## Cr3Si-type Nb3Si, at 8 GPa
GGA-PBE results
cell volume per atom: 16 Å³ per atom
lab value: Nb3Si (Pm-3m) at ambient pressure: volume 18.79 Å³/atom (diffraction)

## Co2Ni3CuAl6 (Cm), -4.5% uniaxial strain along [001]
RPBE results
mean density of states in a window of roughly ±0.4 eV centred on EF: 0.487 states/eV per atom

## AlB2Sb3 (P-6m2)
PBE+D3(BJ) results
ρ: 5.242 g cm⁻³
mean nearest-neighbour distance: 2.238 Å
a: 3.698 Å
c-axis lattice parameter: 22.14 Å
mean distance d_avg of the 3 nearest atoms from the Sb site: 2.367 Å

## CuGaSSe (Cc), at 2 GPa
GGA-PBEsol results
cell volume per atom: 19 Å³ per atom

## Mg7Li (P-6m2, hexagonal), -0.5% biaxial strain in the (0001) plane
GGA-PBEsol results
cell volume per atom: 22 Å³ per atom

## TiMoN2 (P3m1), -1.2% biaxial strain in the (0001) plane
GGA-PBE results
out-of-plane strain ε⊥ for the (0001) orientation: 0.692 %

## IrRuNiAl3 (P3m1)
MACE-MPA-0 (machine-learned potential) results
lowest zone-center optical phonon frequency (negative if imaginary): 144.4 cm-1

## Sr2HfZrO6 (P4/mmm, tetragonal)
GGA-PBE results
cell volume per atom: 14 Å³ per atom

## VTi3Si4 (Pm, monoclinic), on the lattice of HfTi3Si4
r²SCAN+rVV10 results
calculated energy band gap: 0.0 eV

## CdSeMoO6, nanosheet
r²SCAN results
EA: 5.1 eV

## SbB5N6 (P-6m2)
DFT-LDA results
remark: doubtful: it includes the strain energy of another functional's geometry
E_form: 0.3 eV/atom

## SnSSe, nanosheet
GGA-PBEsol results
calculated energy band gap: 0.9 eV

## Mo2PS2 (R-3m, rhombohedral)
vdW-DF-cx results
mean density of states in a window of roughly ±0.2 eV centred on EF: 0.643 states/eV per atom

## LiNbO3-type magnesium metastannate, -3% uniaxial strain along [0001], other dimensions held
GGA-PBE results
strain energy Es: 7.648 meV per atom
tension-positive uniaxial stress: -7.405 GPa

## Cd2Zn2S3Se (P3m1, trigonal), +1% biaxial strain in the (0001) plane
GGA-PBEsol results
lowest zone-center optical phonon frequency (negative if imaginary): 21.23 cm-1

## cubic strontium titanate (Pm-3m, cubic)
GGA-PBE results
a: 3.942 Å
ρ: 4.972 g cm⁻³
mean nearest-neighbour distance: 2.134 Å
shortest bond length from Ti to its first coordination sphere: 1.971 Å
longest Ti bond length in the first coordination shell: 1.971 Å
lab value: a = 3.905 Å (perovskite, 298 K, cubic or pseudocubic cell), density 5.13 g/cm³ (specific gravity)

## gold (Au), at 16 GPa
GGA-PBEsol results
a: 3.981 Å
ρ: 20.73 g cm⁻³
mean nearest-neighbour distance: 2.815 Å
shortest bond length from Au to its first coordination sphere: 2.815 Å
longest Au bond length in the first coordination shell: 2.815 Å
volume change: -7.135 %
lab value: Au (fcc, Fm-3m) at ambient pressure: a = 4.08 Å, density 19.32 g/cm³ (273 K)

## CrAl2N3 (Pmmn, orthorhombic)
GGA-PBE results
remark: not the ground state; doubtful: it includes the strain energy of another functional's geometry
E_form: -1.0 eV/atom

## Ba2HfPbO6 (P4/mmm)
GGA-PBEsol results
calculated energy band gap: 0.5 eV

## shandite Co3InSnS2, -1.5% biaxial strain in the (11-20) plane
GGA-PBE results
strain energy Es: 5.008 meV per atom
average of the two in-plane principal stresses (tension taken as positive): -3.295 GPa

## BaNCSCl (P21/m, monoclinic), +1.5% uniaxial strain along [010]
GGA-PBE results
cell volume per atom: 24 Å³ per atom
lab value: unstrained BaNCSCl (P21/m): volume 23.32 Å³/atom (diffraction)

## PbAg2ZrTe4 (Cmm2, orthorhombic)
DFT-LDA results
remark: doubtful: it includes the strain energy of another functional's geometry
E_form: -0.3 eV/atom

## Pt2Cu3Al3 (P-6m2, hexagonal)
GGA-PBEsol results
cell volume per atom: 15 Å³ per atom

## manganese telluride (MnTe) (P63/mmc, hexagonal), at 2 GPa
GGA-PBEsol results
average Fermi velocity: 3.131 10⁵ m/s
highest spin magnetic moment among all atomic sites: 3.560 μB
lab value: MnTe (P63/mmc) at ambient pressure: ordered moment 4.35 μB (single crystal, for Mn, single-crystal neutron diffraction at 90 K)

## D022 TaAl3 (I4/mmm)
vdW-DF-cx results
E_form: -0.3 eV/atom
lab value: formation enthalpy -95.3 kJ/mol, or -0.247 eV/atom (298 K, Knudsen effusion mass spectrometry)

## niobium disulfide (NbS2) (P-3m1, trigonal)
GFN1-xTB (tight binding) results
bulk modulus B: 80 GPa
lab value: NbS2 (3-layer polytype, R3m): bulk modulus 57 GPa (powder X-ray diffraction in a diamond anvil cell to 14 GPa)

## GeHf2N4 (P21/m, monoclinic)
DFT-LDA results
remark: doubtful
reciprocal of the direction-averaged inverse hole effective mass: 1.252 m_0

## CoFe3B4 (Pm, monoclinic), -3.6% biaxial strain in the (010) plane
GGA-PBE results
mean density of states in a window of roughly ±0.2 eV centred on EF: 0.747 states/eV per atom
electron spin polarization in an energy window around EF: -75.52 %
highest spin magnetic moment among all atomic sites: 1.084 μB
strain energy Es: 25.01 meV per atom
average of the two in-plane principal stresses (tension taken as positive): -12.47 GPa

## orthorhombic tridymite (SiO2) (C2221), -1% uniaxial strain along [100]
GGA-PBE results
cell volume per atom: 15 Å³ per atom
lab value: unstrained SiO2 (C2221): volume 15.08 Å³/atom (diffraction)

## RbLiCuBr4 (I-4m2, tetragonal)
GGA-PBEsol results
E_form: -1.0 eV/atom

## InGaSeTe (P-6m2, hexagonal)
PBE+D3(BJ) results
bulk modulus B: 27 GPa

## PHF2 (P212121, orthorhombic), at 6 GPa
r²SCAN+D3(BJ) results
cell volume per atom: 10 Å³ per atom